Q: What does DFT-r2SCAN give for TaNbO5 (Cc)?
A: The main component V<sub>zz</sub> of the EFG tensor at Ta is 15.6 ×10²¹ V/m², the η of the EFG at Ta is 0.85, the size of the Ta NMR quadrupolar coupling C<sub>Q</sub> is 1198 MHz, the highest pure quadrupole resonance frequency of tantalum is 237 MHz, the main component V<sub>zz</sub> of the EFG tensor at Nb is -16.4 ×10²¹ V/m² and the η of the EFG at Nb is 0.34.

Task: estimate the r2SCAN+rVV10 result for Ca6P2N (P21/c).
Answer: volume 25.1 A^3/atom

Task: estimate the r2SCAN shifted to the HSE06 gap result for KBrF4 (I4/mcm).
Answer: E<sub>onset</sub> (direct absorption, α = 1/μm) 6.44 eV, calculated absorption onset relative to the band gap 1.32 eV, E<sub>onset</sub> (direct absorption, α = 10/μm) 6.64 eV, α<sub>dir</sub>(589 nm) 0.00 per μm and limiting efficiency of a 0.5-micrometre-thick solar cell based on the direct absorption spectrum 0.0 %

Q: What does r2SCAN+rVV10 give for triclinic C<sub>8</sub>H<sub>20</sub>Br<sub>2</sub>CoO<sub>6</sub> (P-1)?
A: The volume is 9.3 A^3/atom.
Experiment gives C8H20Br2CoO6 (P-1) a volume of 9.81 Å³/atom (173 K, diffraction).

Task: estimate the DFT-r2SCAN result for hexagonal Dy<sub>3</sub>CoAlS<sub>7</sub> (P6<sub>3</sub>).
Answer: Bader partial charge averaged over Dy sites 1.99 e, Bader partial charge averaged over Co sites 0.94 e, Bader partial charge averaged over Al sites 2.36 e and Bader partial charge averaged over S sites -1.32 e

Q: What does r2SCAN with spin–orbit coupling give for KNbV2O8 (Pnma)?
A: The hole-band spin splitting is 0.00 meV, the valence-band linear Rashba/Dresselhaus spin-splitting coefficient is 0.00 eV Å, the spin splitting of the conduction band is 0.00 meV and the conduction-band spin-splitting coefficient α is 0.00 eV Å.

Q: What does DFT-r2SCAN give for tetragonal WPt<sub>6</sub>Cu (P4/mmm)?
A: The ρλ product along the least favorable axis is 24.7 ×10⁻¹⁶ Ω m².

Task: estimate the DFT-r2SCAN result for orthorhombic TiMnCo (Imma) (remark: metallic, and in good metals electrons carry most of the heat).
Answer: bulk-to-shear modulus ratio 1.43, longitudinal wave velocity 6.13 km/s, sound velocity v<sub>T</sub> (shear mode) 3.69 km/s, average sound speed v<sub>avg</sub> 4.08 km/s, Debye temperature θ<sub>D</sub> 509 K and κ<sub>ph</sub>,min 1.3 W m-1 K-1

Task: estimate the DFT-HSE06 result for trigonal NaCaTmF<sub>6</sub> (P3) (remark: 4f levels left out).
Answer: calculated E<sub>gap</sub> 9.92 eV

Q: What does r2SCAN+rVV10 give for Bi5Se5S2 (C2/m)?
A: The Bader partial charge averaged over Bi sites is 1.15 e, the Bader partial charge averaged over Se sites is -0.79 e and the Bader partial charge averaged over S sites is -0.90 e.

Q: What does r2SCAN+U shifted to the HSE06 gap give for K3LiCr2Cl9 (P-3m1)?
A: The calculated absorption onset relative to the band gap is 0.03 eV, the E<sub>onset</sub> (direct absorption, α = 10/μm) is 0.69 eV, the α<sub>dir</sub>(589 nm) is 1.8 per μm and the limiting efficiency of a 0.5-micrometre-thick solar cell based on the direct absorption spectrum is 15.6 %.

Q: What does DFT-r2SCAN give for rhombohedral Ca<sub>3</sub>Y<sub>3</sub>MgS<sub>8</sub> (R-3m)?
A: The plasma frequency ω<sub>p</sub> is 2.60 eV, the root-mean-square Fermi velocity is 5.42 ×10⁵ m/s, the ρ<sub>0</sub> × λ is 39.8 ×10⁻¹⁶ Ω m², the lowest plasma frequency ω<sub>p</sub> is 2.52 eV, the largest principal plasma frequency is 2.63 eV and the ρλ product along the best axis is 39.1 ×10⁻¹⁶ Ω m².

Q: What does r2SCAN+rVV10 give for monoclinic Tl<sub>2</sub>AgHg<sub>2</sub>Br<sub>8</sub> (C2/m)?
A: The plasma frequency ω<sub>p</sub> is 1.31 eV, the root-mean-square Fermi velocity is 3.78 ×10⁵ m/s, the ρ<sub>0</sub> × λ is 108 ×10⁻¹⁶ Ω m², the lowest plasma frequency ω<sub>p</sub> is 0.06 eV, the largest principal plasma frequency is 2.27 eV and the ρλ product along the best axis is 36.1 ×10⁻¹⁶ Ω m².

Task: estimate the DFT-r2SCAN result for orthorhombic La<sub>2</sub>Ni<sub>2</sub>Ge (Immm).
Answer: Ge 4s electron count per atom (filled states) 1.4, DOS-weighted average of E − E<sub>F</sub> over occupied Ge 4s states -8.77 eV, Ge 4p electron count per atom (filled states) 3.0 and DOS-weighted average of E − E<sub>F</sub> over occupied Ge 4p states -2.63 eV

Q: What does DFT-r2SCAN give for triclinic CsTcH<sub>2</sub>F<sub>8</sub> (P-1)?
A: The volume is 15.5 A^3/atom.

Q: What does r2SCAN+U give for tetragonal Na<sub>2</sub>MoF<sub>6</sub> (P4<sub>2</sub>/mnm)?
A: The electron band mass is 26.00 mₑ.

Task: estimate the r2SCAN+U+rVV10 result for trigonal HgVSbI<sub>6</sub> (P312).
Answer: formation energy from the elements -0.38 eV/atom

Q: What does r2SCAN+rVV10 give for tetragonal La<sub>5</sub>IrS<sub>4</sub> (I4/m) (remark: metallic, and in good metals electrons carry most of the heat)?
A: The bulk-to-shear modulus ratio is 2.29, the longitudinal wave velocity is 4.33 km/s, the sound velocity v<sub>T</sub> (shear mode) is 2.27 km/s, the average sound speed v<sub>avg</sub> is 2.54 km/s, the Debye temperature θ<sub>D</sub> is 256 K and the κ<sub>ph</sub>,min is 0.57 W m-1 K-1.

Task: estimate the DFT-r2SCAN result for orthorhombic Sc<sub>2</sub>RhPt<sub>5</sub> (Pbam).
Answer: mean imaginary dielectric constant ε₂ due to interband transitions at wavelengths of 800 to 2500 nm 28

Task: estimate the GW (G0W0@r2SCAN) result for Mg3(BO3)F3 (P63/m).
Answer: calculated minimum direct band gap 9.64 eV, QP weight at the VBM 0.82 and renormalisation factor Z at the conduction-band minimum 0.89

Task: estimate the DFT-r2SCAN result for rhombohedral Ni<sub>3</sub>S<sub>2</sub>.
Answer: modulus of rigidity (G) 62.2 GPa, elastic modulus (E) 162 GPa, Poisson coefficient 0.31, mass density 6.07 g/cm^3, hydrostatic bulk modulus 139 GPa and elastic anisotropy index Aᵁ 0.15
Measurements on it find a density of 5.82 g/cm³ (heazlewoodite, measured specific gravity, natural mineral).

Q: What does DFT-r2SCAN give for monoclinic Cu<sub>6</sub>Se<sub>2</sub>S (C2/m)?
A: The main component V<sub>zz</sub> of the EFG tensor at Se is 16.9 ×10²¹ V/m², the η of the EFG at Se is 0.74, the main component V<sub>zz</sub> of the EFG tensor at S is -10.8 ×10²¹ V/m², the η of the EFG at S is 0.21, the size of the S NMR quadrupolar coupling C<sub>Q</sub> is 18.1 MHz and the highest pure quadrupole resonance frequency of sulfur is 9.14 MHz.

Task: estimate the DFT-r2SCAN result for Pd6SiBi2 (Immm).
Answer: plasma frequency ω<sub>p</sub> 4.68 eV, root-mean-square Fermi velocity 6.77 ×10⁵ m/s, ρ<sub>0</sub> × λ 16.5 ×10⁻¹⁶ Ω m², lowest plasma frequency ω<sub>p</sub> 3.64 eV, largest principal plasma frequency 5.96 eV and ρλ product along the best axis 10.9 ×10⁻¹⁶ Ω m²

Task: estimate the r2SCAN+U result for InPuF6 (Fm-3m).
Answer: E above hull 98 meV atom⁻¹ and mass density 4.71 g/cm^3